Simulation summary

Crystal  Space group  System  Functional  Remark  Result  lab value
MnCo₂Al(110) surface  No. 225  8.0 Å film  GGA-PBEsol  -  E_vac − EF 4.8 eV  -
Mg₂VI₆  No. 12  2D sheet, 1 layer  r²SCAN+rVV10  -  conduction band minimum below the vacuum level 3.1 eV  -
TlHgInBrCl₅  No. 1  -  r²SCAN  -  orientationally averaged effective hole mass (harmonic average) 0.955 m_e; Hill shear modulus 4.83 GPa; aggregate Young's modulus Y (VRH) 13.26 GPa; TlHgInCl₆–TlHgInBr₆ mixing energy (P312 endmembers as reference) -1.559 meV per atom; Hill-averaged Poisson ratio 0.372; longitudinal sound speed in the polycrystalline material 2.279 km/s  -
Nb2C  Pnma  -  HSE  -  electronic DOS in a window of about ±0.4 eV centered on the Fermi energy 0.228 states/eV per atom  -
Hf₆FeSn₂  No. 189  -  r²SCAN+rVV10  -  cell volume per atom 20 Å³ per atom  -
W₄Mo₃(112̄0) surface  No. 160  11.1 Å film  PET-OMat-S (machine-learned potential)  -  surface energy per unit area 3.0 J/m²  -
BiSF  No. 62  -  vdW-DF2  -  theoretical lowest direct bandgap 1.982 eV  -
Ca2PtAs2  -  (001) film, about 10 Å thick (on the ordered crystal's own axes), with Bi for the outermost As  GGA-PBEsol  -  average nearest-neighbour interatomic distance 2.754 Å; distance between the outermost atomic planes 8.900 Å; nearest-neighbour separation between a substitutional atom and the host film 2.775 Å  -
Sc₄ZrRh₅(101) surface  No. 123  12.4 Å film  HSE03  doubtful: it includes the strain energy of another functional's geometry  surface energy per unit area 2.1 J/m²  -
Ta₂Ir₂Au  No. 127  neutral missing gold atom (VAu), 30-atom cell, from the pure elements  HSE  doubtful: it includes the strain energy of another functional's geometry  formation energy 1.9 eV  -
Ir₄As₄Te₃Se  No. 146  -  r²SCAN  -  orientationally averaged effective hole mass (harmonic average) 0.354 m_e; 50th-percentile optical transition energy 3.759 eV; IrAsTe–IrAsSe mixing energy (P213 endmembers as reference) 19.37 meV per atom  -
VCr₂Pt₈(001) surface  No. 71  5.8 Å film  PBEsol+DMFT  -  largest local d moment surviving at long times in the paramagnet 4.037 μB; largest instantaneous d-shell magnetic moment 4.175 μB  -
LiAg4Zn4  I4/mmm  -  GGA-PBEsol  -  electronic DOS in a window of about ±0.4 eV centered on the Fermi energy 0.263 states/eV per atom  -
Pb7HgTe8  Pmmm  -  r²SCAN  -  unit-cell edge length a 4.582 Å; unit-cell parameter b 6.520 Å; c 18.26 Å  -
Mn₃Ir(111) surface  No. 221  4.1 Å film  rev-vdW-DF2  doubtful: the cells may be in different spin or electronic states, so their differences needn't come from the stated change  largest single-site spin moment (m_max) 0.000 μB  -
As2SSe2  C2/m  I substituting for Se (3-fold site), 1 in 12  r²SCAN+rVV10  -  total spin moment per cell 1 μB; largest single-site spin moment (m_max) 0.166 μB  -
wurtzite-derived Mg₂PN₃  -  arsenic atom occupying a phosphorus lattice site (AsP), 12.5% As  HSE  -  theoretical maximum gap around the Fermi energy 4.921 eV; theoretical highest occupied to lowest unoccupied eigenvalue gap 4.921 eV  undoped Mg2PN3 (Cmc21): band gap 5.3 eV (powder, N K-edge X-ray emission and absorption spectroscopy)
Nb₂Mo₂AlC₃  No. 194  -  SevenNet-l3i5 (machine-learned potential)  -  formation energy -0.4 eV/atom  -
Ba₃FeNb₂O₉  No. 164  molybdenum atom occupying a niobium lattice site (MoNb), 1 in 6  GGA-PBEsol  doubtful  substitution energy 2.5 eV  -
BaLa₂Pt(112̄0) surface  No. 166  6.3 Å film  HSE  -  electronic DOS in a window of about ±0.2 eV centered on the Fermi energy 1.509 states/eV per atom  -
Cs₂SrSn₂S₄(100) surface  No. 12  7.9 Å film  r²SCAN  -  IP 4.8 eV  -
Ru₂Al₃  No. 139  -  r²SCAN+rVV10  -  electronic DOS in a window of about ±0.4 eV centered on the Fermi energy 0.287 states/eV per atom  -
In4Se3S  P2/m  sheet, 2 layers  r²SCAN+rVV10  -  me* 0.19 m_e  -
MgHfZrAg  No. 99  -  r²SCAN+SOC  -  electronic DOS in a window of about ±0.2 eV centered on the Fermi energy 0.394 states/eV per atom; Fermi velocity averaged over the Fermi surface 4.946 10⁵ m/s  -